DFT-LDA gives HgBiOSe (C2) an E_form of -0.78 eV atom⁻¹.
DFT (PBEsol) predicts that YZr2Au (P4mm) has an E_form of -0.33 eV atom⁻¹.
DFT-LDA gives Au2In2BiSb (P-4m2) an E_form of -0.11 eV atom⁻¹.
DFT-LDA gives bismuth sulfide iodide (C2/m) (remark: doubtful: it includes the strain energy of another functional's geometry) an E_form of -0.61 eV atom⁻¹. Measurements on BiSI (Pnma) find a formation enthalpy of -121.2 kJ/mol (powder, 298 K, EMF with an ionic-liquid electrolyte).
r2SCAN meta-GGA predicts that Ta2NbN3 (P6_3/mmc) has an E_form of -1.09 eV atom⁻¹.
r2SCAN meta-GGA gives K3RbCu2Sb2 (Pm) an E_form of -0.40 eV atom⁻¹.
optB88-vdW gives BaAgGa3 (I4mm) an E_form of -0.45 eV atom⁻¹.
rMS-RPBEl predicts that TiIrPtNi (Pmmm) has an E_form of -0.75 eV atom⁻¹.